trirutile-type magnesium tantalate by PBE+D3 -> low-frequency dielectric constant 33.1 [observed: static permittivity 28 (powder, microwave dielectric measurement)]
Li2B4O7 (I41cd) by LDA -> low-frequency dielectric constant 6.8 [observed: static permittivity 9.5 (single crystal, for (110)-<001> SAW cut)]
YVO4 (I41/amd) by PBEsol -> low-frequency dielectric constant 11.6 [observed: static permittivity 11.03 (polycrystal, microwave TE01δ resonator)]
hexagonal perovskite Ba₃MgSb₂O₉ by r2SCANh -> low-frequency dielectric constant 16.6 [observed: static permittivity 21.5 (ceramic, at 5.1 GHz)]
B1 lead telluride by r2SCAN+D3 -> low-frequency dielectric constant 320.0 [observed: static permittivity 414 (298 K)]
Mg3(BO3)2 (Pnnm) by r²SCAN -> low-frequency dielectric constant 7.1 [observed: static permittivity 7.2 (powder, microwave dielectric measurement)]
triclinic barium zinc pyrophosphate (P1̄, #2) by r²SCAN -> low-frequency dielectric constant 8.8
rutile zinc fluoride by RPBE -> low-frequency dielectric constant 9.5
Na2MoO4 (Fd-3m) by PBE -> low-frequency dielectric constant 6.8 [observed: static permittivity 4.1 (α, ceramic, at 13.394 GHz, sintered at 660 °C)]
orthorhombic lithium metagermanate (Cmc2₁, #36) by r2SCAN+D3 -> low-frequency dielectric constant 6.3 [observed: static permittivity 9.5 (single crystal, SAW substrate)]
ceria (CeO₂) (Fm3̄m, #225) by PBE -> low-frequency dielectric constant 31.7 [observed: static permittivity 21.2 (293 K, at 0.5 to 1.5 MHz)]
hübnerite (manganese tungstate) by RPBE -> low-frequency dielectric constant 21.2 [observed: static permittivity 14.5 (ceramic, at microwave frequency)]
chalcopyrite cadmium tin phosphide (I4̄2d, #122) by r2SCAN+D4 -> low-frequency dielectric constant 13.3 [observed: static permittivity 11.8 (chalcopyrite)]
cubic yttrium gallium garnet (Ia3̄d, #230) by PBEsol -> low-frequency dielectric constant 13.3 [observed: static permittivity 11.56 (ceramic, microwave frequency)]
wurtzite CdS (P63mc) by HSEsol -> low-frequency dielectric constant 8.4 [observed: static permittivity 9.53 (300 K, for longitudinal acoustic mode)]
rhombohedral praseodymium aluminate (R3̄c, #167) by PBE -> low-frequency dielectric constant 26.7 [observed: static permittivity 23.2 (at microwave frequency)]